formula; space group; system; theory; remark; result; measured
tetragonal LaVO4; I41/amd; +2% uniaxial strain along [100]; r2SCAN; -; mean atomic volume 15.4 A^3/atom; unstrained LaVO4 (P21/c): volume 13.91 Å³/atom (diffraction)
Rh3Te4; C2/m; on the lattice of Ti3Te4; PBEsol; -; DOS within ~0.2 eV of E_F 0.399 states/eV per atom; -
orthorhombic AuPd6Fe2; Fmmm; nonmagnetic calculation; r2SCAN-L; -; DOS within ~0.4 eV of E_F 1.771 states/eV per atom; -
trigonal ordered Zn0.5Hg0.5S0.25Te0.75; P3m1; -; r2SCAN; -; bulk modulus B 48 GPa; -
hexagonal V2CO; P6_3/mmc; -; WC; -; calculated energy gap 0.00 eV; -
LiScBi2O6; R3; -; PBEsol; -; conduction-band effective mass 0.56 m0; -
monoclinic SnPb2CdS4; C2/m; at the lattice parameters of MgPb2SnS4; PET-OMat-S (machine-learned potential); -; "polycrystalline shear modulus in the Voigt-Reuss-Hill approximation 22.41 GPa; VRH Young's modulus 59.97 GPa; ν_H 0.338; v_L (polycrystal) 3.720 km s⁻¹; v_t (polycrystal) 1.841 km s⁻¹; Debye temperature from elastic wave velocities 212.5 K"; -
cubic RuTlAgF6; F-43m; -; SevenNet-l3i5 (machine-learned potential); without LO-TO splitting; top zone-centre optical mode 519 1/cm; -
monoclinic Ga2Si2S5O; Cm; -; HSE06; -; formation energy from the elements -0.78 eV atom⁻¹; -
trigonal Al5InP2As4; P3m1; at 1 GPa; HSE06; -; calculated energy gap 1.31 eV; -
orthorhombic B3Al4As6Sb; Imm2; -; PET-MAD-S 1.6 (machine-learned potential); without LO-TO splitting; top zone-centre optical mode 617 1/cm; -
orthorhombic Zn6Te5S; I222; -; PBEsol; doubtful; m_h* (harmonic average over directions) 0.339 m0; -
tetragonal Pd2FeMn; I4/mmm; at the lattice parameters of TiFePd2; r2SCAN; -; "v_L (polycrystal) 4.710 km s⁻¹; v_t (polycrystal) 2.142 km s⁻¹; Debye temperature from elastic wave velocities 295.8 K"; -
tetragonal ordered Hf1.5Ti1.5Ru2Ir; P4/mmm; -; r2SCAN; -; DOS within ~0.4 eV of E_F 0.672 states/eV per atom; -
triclinic ordered In0.5Ga0.5BSb2; P1; -; PBEsol; -; DOS within ~0.4 eV of E_F 0.114 states/eV per atom; -
LaYSbBi; R3m; -; PET-OMAD-S (machine-learned potential); without LO-TO splitting; top zone-centre optical mode 146 1/cm; -